hybrid DFT (HSE06) run on InNbC2 (P63mc) finished: calculated lowest direct bandgap = 1.570 eV
HSE06@PBE run on anti-Ruddlesden-Popper Ca4Sb2O (I4/mmm), +1.6% biaxial strain in the (001) plane finished: calculated lowest direct bandgap = 2.056 eV
GW (G0W0 from PBE) run on NaI (Fm-3m) finished: calculated lowest direct bandgap = 5.554 eV [measured: band gap = 5.9 eV (300 K, Tl-activated scintillator)]
rev-vdW-DF2 run on β-ZrNCl, -3% equibiaxial strain in (0001) finished: calculated lowest direct bandgap = 2.417 eV [measured: unstrained ZrNCl (R-3m): smallest direct gap = 3.4 eV (at an unstated temperature, by optical absorption)]
DFT (LDA) run on tetragonal AlBN₂ (P4̄m2, #115), -1.2% equibiaxial strain in (001) finished: calculated lowest direct bandgap = 3.083 eV
GW (G0W0 from PBEsol) run on trigonal Te (P3121) finished: calculated lowest direct bandgap = 0.456 eV [measured: band gap = 0.33 eV]
DFT-PBE run on orthorhombic Zr₂PbBaO₆ (Amm2, #38), +3% equibiaxial strain in (001) finished: calculated lowest direct bandgap = 3.600 eV
HSE06@PBE run on tetragonal Pb₃S₂Se (I4/mmm, #139), -0.5% equibiaxial strain in (001) finished: calculated lowest direct bandgap = 0.481 eV
DFT-PBE run on tetragonal ordered Zn₀.₅Cd₀.₅Te (P4̄m2, #115) finished: calculated lowest direct bandgap = 0.925 eV
SCAN run on SnSi6C7 (R3m), +2% biaxial strain in the (0001) plane, other dimensions held finished: calculated lowest direct bandgap = 2.817 eV
hybrid DFT (HSE06) run on Na2PtO2 (Immm), +1% uniaxial strain along [001] finished: calculated lowest direct bandgap = 3.302 eV
TPSS run on trigonal ordered Ge₀.₆₂₅Si₀.₃₇₅ (P3m1, #156), pressurized to 2 GPa finished: calculated lowest direct bandgap = 0.536 eV
WC run on rock-salt KCl (Fm-3m) finished: calculated lowest direct bandgap = 5.124 eV [measured: band gap = 8.7 eV (rock salt, mostly low-temperature values)]
revPBE+D3 run on Mg3ZnO4 (P4/mmm) finished: calculated lowest direct bandgap = 3.390 eV
AM05 run on tetragonal ordered Hf₀.₂₅Zr₀.₇₅O₂ (P4̄m2, #115) finished: calculated lowest direct bandgap = 4.114 eV
DFT-PBE run on NaInF4 (R-3m) finished: calculated lowest direct bandgap = 4.156 eV
HSE06@PBE run on trigonal SnSi₅C₆ (P3m1, #156), pressurized to 3 GPa finished: calculated lowest direct bandgap = 3.345 eV
HSEsol run on hexagonal InGaO₃ (P6₃/mmc, #194), lattice parameters set to ScInO₃ values finished: calculated lowest direct bandgap = 2.218 eV [measured: unstrained InGaO3 (β-Ga2O3 type, C2/m): band gap = 3.3 eV (approximate)]
DFT (LDA) run on tetragonal Ti₂LaKO₆ (P4/mmm, #123), uniaxially strained by +1.5% along [100] finished: calculated lowest direct bandgap = 2.002 eV
rev-vdW-DF2 run on hexagonal MoSSe (P6₃mc, #186), +1.6% equibiaxial strain in (0001) finished: calculated lowest direct bandgap = 1.377 eV
DFT (r2SCAN) run on CsRbSr2Cl6 (Amm2) finished: calculated lowest direct bandgap = 6.003 eV
DFT-PBE run on tetragonal VTaO₅ (I4mm, #107), lattice parameters set to TaNbO₅ values (remark: doubtful: the gap is so narrow that the bands may be crossed or inverted) finished: calculated lowest direct bandgap = 0.046 eV
HSE06@PBE run on tetragonal Sn₅ZnO₆ (P4mm, #99) finished: calculated lowest direct bandgap = 2.046 eV
HSE06@PBE run on rhombohedral HfZn₂GeO₆ (R3, #146), lattice parameters set to Zn₂HfSnO₆ values finished: calculated lowest direct bandgap = 4.453 eV
HSE06@PBE run on rhombohedral ordered GaTe₀.₅Se₀.₅ (R3m, #160) finished: calculated lowest direct bandgap = 0.739 eV [measured: GaTe0.5Se0.5 (alloy, monoclinic, C2/m): band gap = 1.8 eV (nanostructure, photoluminescence)]
HSE06@PBE run on hexagonal ZrSiC₂ (P6₃mc, #186) finished: calculated lowest direct bandgap = 1.367 eV
GW (G0W0 from PBE) run on hexagonal Ge₂Sb₂Te₅, uniaxially strained by +2% along [112̄0] finished: calculated lowest direct bandgap = 0.322 eV [measured: unstrained Ge2Sb2Te5 (hexagonal, P-3m1): optical gap = 0.5 eV]
HSE06@PBE run on CaMg2Bi2 (P-3m1), +3% uniaxial strain along [0001], other dimensions held finished: calculated lowest direct bandgap = 1.066 eV
DFT-PBEsol run on w-BN finished: calculated lowest direct bandgap = 8.131 eV [measured: BN (hexagonal (layered), P63/mmc): smallest direct gap = 6.42 eV (film, 300 K, photocurrent excitation spectroscopy)]
DFT (LDA) run on YBO3 (Pm-3m) finished: calculated lowest direct bandgap = 3.841 eV
PBEsol+D3 run on GaSb (remark: doubtful: the gap is so narrow that the bands may be crossed or inverted) finished: calculated lowest direct bandgap = 0.086 eV [measured: band gap = 0.7 eV (zincblende, 300 K)]
RPBE run on rhombohedral Zr₃Ge₃N₈ (R3, #146) finished: calculated lowest direct bandgap = 1.340 eV